Simulation summary

Mg2Hg2ZnS5 (space group R3m); HISS+SOC; calculated smallest direct gap 1.929 eV; hole mass (harmonic mean over directions) 0.451 m_e
Ag2O3 (space group Fdd2); PBEsol0; calculated smallest direct gap 2.891 eV
Ni3Ag3O4 (space group R-3m); r²SCAN; volume 14 Å³/atom
Mg2Hg4Te5Se (space group Cm); HSE; highest zone-centre vibration of the computed cell 272.1 cm⁻¹; energy of mixing from MgHg2Te3 and MgHg2Se3 in the Imm2 structure -3.746 meV/atom
beta-GaS (space group P63/mmc), +1% uniaxial strain along [11-20]; rVV10; energy relative to the unstrained cell 0.656 meV/atom; uniaxial stress, positive in tension 0.936 GPa
CaPtAs2O8 (space group C2/m), -1% biaxial strain in the (001) plane; r²SCAN; lattice constant a 7.926 Å; lattice constant b 5.405 Å; lattice constant c 7.194 Å; density 5.531 g/cm³; mean distance to the nearest neighbour 1.768 Å; longest distance from O to its first shell of neighbours 1.728 Å
BaCaPdO4 (space group P2/m); B3LYP+SOC; energy of mixing from Ba2PdO4 and Ca2PdO4 in the Cmmm structure -3.811 meV/atom
TiPd2Cd (space group P4/mmm); PET-OMAD-S (machine-learned potential); lowest optical phonon at the zone centre (negative if imaginary) 101.4 cm⁻¹
Ba2LaBiO6 (space group Fm-3m); r²SCAN; volume 17 Å³/atom
TiS (space group P-6m2); CHGNet 0.3.0 (machine-learned potential); volume 15 Å³/atom; vs experimental value: TiS (R-3m): volume = 14.86 Å³/atom (diffraction)
SrZrO2S (space group P4mm); rSCAN; energy of formation -3.2 eV/atom
MnZn3Se4 (space group P-42m); GGA-PBEsol; elastic Debye temperature 250.9 K